Calculated properties

Q: What does r²SCAN+D3(BJ) give for CsLi5Bi2 (P3m1)?
A: The calculated band gap is 0.18 eV.

Q: What does SevenNet-l3i5 (machine-learned potential) give for Ag2ZnSnS4 (I-4)?
A: The highest zone-centre vibration of the computed cell is 314.3 cm⁻¹.

Task: estimate the r²SCAN+rVV10 result for Ca₄CoCuAg₂N₂ (I4/mmm) (constrained to the Sr₄CoCuAg₂N₂ lattice).
Answer: density of states within about 0.2 eV of the Fermi level 0.439 states/eV per atom, spin polarisation near the Fermi level -24.23 % and largest spin moment on one atom 1.662 μB

Task: estimate the GGA-PBEsol result for SrCa₂AgN (P4/mmm).
Answer: formation energy -0.53 eV/atom

Q: What does PBEsol+SOC give for Sc₂TiZn₆ (P6/mmm)?
A: The magnetic moment is 0.07 μB/atom.

Q: What does r²SCAN+SOC give for AuCu2AsTe4 (I-42m)?
A: The volume is 27.7 Å³/atom.

Q: What does PBE0-1/3 give for Cd3ZnTe4 (Amm2)?
A: The calculated smallest direct gap is 2.754 eV.

In the lab, unstrained PdTe (NiAs type, P63/mmc) shows a band gap of 0 eV (a metal, no gap).
Task: estimate the AM05 result for kotulskite (PdTe) (P63/mmc) (-2.25% uniaxial strain along [0001]).
Answer: calculated band gap 0.00 eV

Task: estimate the BEEF-vdW result for InAsS (P2₁/m) (+2.4% [100] uniaxial strain) (remark: without LO-TO splitting).
Answer: highest zone-center phonon 277 cm-1

Task: estimate the MS1 result for Tl₂H₂I₃Br (Fmm2).
Answer: formation energy -0.41 eV/atom

Experimentally, SiC (R3m) has a volume of 10.33 Å³/atom (diffraction).
Q: What does DFT-LDA give for SiC (Amm2)?
A: The volume is 10.5 Å³/atom.

Q: What does optB88-vdW give for V₂SnPtS₈ (P3m1)?
A: The largest spin moment on one atom is 1.110 μB.